Calculations on LaAgZn (space group P-6m2) (-1% uniaxial strain along [11-20]) with DFT (PBE) yield a volume of 24 Å^3/atom.
With rev-vdW-DF2, we obtain for thallium iodide (space group Cmcm, orthorhombic) a volume of 39 Å^3/atom. Experimentally, it has a volume of 38.86 Å³/atom (diffraction).
Calculations on octalithium plumbate (space group R3̄, rhombohedral) with MACE-MPA-0 (machine-learned potential) yield a volume of 10 Å^3/atom. Experiment gives Li8PbO6 (R-3) a volume of 9.24 Å³/atom (diffraction).
Calculations on LiVO3 (space group C2/c) with PBE+U yield a volume of 12 Å^3/atom.
Calculations on SiGeN₂O (space group P2₁, monoclinic) with SevenNet-l3i5 (machine-learned potential) yield a volume of 13 Å^3/atom.
With DFT-LDA, we obtain for Pb2ZrTiO6 (space group P4mm) (-0.5% biaxial strain in the (001) plane) a volume of 13 Å^3/atom.
Calculations on Hg5S4Se (space group R3m) (at 6 GPa) with PET-OMat-S (machine-learned potential) yield a volume of 25 Å^3/atom.
Calculations on Mg₃Zn₅Te₈ (space group Pmm2, orthorhombic) (Pmm2 order with 54% unlike pairs) with PET-MAD-S 1.6 (machine-learned potential) yield a volume of 30 Å^3/atom.
With r2SCAN meta-GGA, we obtain for NaBiO3 (space group R3c) (started as Cc) a volume of 13 Å^3/atom. In experiments on NaBiO3 (R-3), the volume is 14.30 Å³/atom (diffraction).
Calculations on rock salt silver bromide (space group Fm3̄m, cubic) (started as rocksalt) with GFN1-xTB (tight binding) yield a volume of 25 Å^3/atom. When it is measured, the volume is 24.07 Å³/atom (diffraction).
With DFT (PBEsol), we obtain for Li2Ba2Cd3Sn3 (space group Cm) (remark: doubtful: the k-mesh, or the interpolation on it, may be too coarse) a volume of 27 Å^3/atom.
With rev-vdW-DF2, we obtain for boron thiophosphate (space group I222, orthorhombic) (+1.2% biaxial strain in the (001) plane) a volume of 22 Å^3/atom. Measurements on unstrained BPS4 (I222) find a volume of 22.15 Å³/atom (diffraction).
Calculations on SnCdS₂ (space group P4/mmm, tetragonal) (+1% uniaxial strain along [100]) with r2SCAN meta-GGA yield a volume of 22 Å^3/atom.
With DFT (PBE), we obtain for gold a volume of 18 Å^3/atom. In the lab, Au (Fm-3m) shows a volume of 16.88 Å³/atom (293 K, diffraction).
With DFT (PBE), we obtain for hcp Mg (space group P63/mmc) a volume of 23 Å^3/atom. Experiment gives it a volume of 23.79 Å³/atom (diffraction).
With DFT (PBEsol), we obtain for Ge₂Si (space group P3m1, trigonal) (-2% uniaxial strain along [11-20]) a volume of 22 Å^3/atom.
Calculations on SrTiPt₂Ga₂ (space group Imm2, orthorhombic) with DFT (PBEsol) yield a volume of 19 Å^3/atom.
Calculations on NaGaSeTe (space group R3m, rhombohedral) with DFT-LDA yield a volume of 27 Å^3/atom.
With DFT (PBEsol), we obtain for YFe₂ (space group P6₃/mmc, hexagonal) a volume of 15 Å^3/atom.
Calculations on W (space group Im-3m) with AM05 yield a volume of 16 Å^3/atom. In experiments on it, the volume is 15.85 Å³/atom (298 K, diffraction).
Calculations on NaLi₃H₄ (space group Pmmm, orthorhombic) (+0.75% biaxial strain in the (100) plane) with DFT (PBEsol) yield a volume of 10 Å^3/atom.
With PET-OMAD-S (machine-learned potential), we obtain for NiSi2 (space group Fm-3m) a volume of 13 Å^3/atom. In the lab, it shows a volume of 13.17 Å³/atom (diffraction).
With DFT (PBEsol), we obtain for TaP (space group P-6m2) a volume of 16 Å^3/atom.
Calculations on laurite (ruthenium disulfide) (-1.5% biaxial strain in the (001) plane) with PET-OMat-S (machine-learned potential) yield a volume of 15 Å^3/atom. In the lab, unstrained RuS2 (Pa-3) shows a volume of 14.72 Å³/atom (diffraction).
With GFN1-xTB (tight binding), we obtain for Sn₃Si (space group P4̄m2, tetragonal) (-3% biaxial strain in the (100) plane) a volume of 30 Å^3/atom.
Calculations on SrAl₂PbO₆ (space group P4/mmm, tetragonal) with MACE-MPA-0 (machine-learned potential) yield a volume of 11 Å^3/atom.
With DFT (PBE), we obtain for CsCl-type RhIn (space group Pm3̄m, cubic) a volume of 17 Å^3/atom. In the lab, it shows a volume of 16.32 Å³/atom (diffraction).
With DFT-LDA, we obtain for Cd2SSe (space group Amm2) a volume of 22 Å^3/atom.
With DFT (PBE), we obtain for MnFePtNi (space group Pmmm) a volume of 13 Å^3/atom.
With MACE-MPA-0 (machine-learned potential), we obtain for Ru3Co3Ni (space group R3m) (+1.5% uniaxial strain along [0001]) a volume of 13 Å^3/atom.
With DFT (PBEsol), we obtain for PbSnSeTe (space group P4/mmm) (+1% uniaxial strain along [110]) a volume of 30 Å^3/atom.
Calculations on HfVO4 (space group P21) (+3% biaxial strain in the (010) plane) with DFT (PBE) yield a volume of 12 Å^3/atom.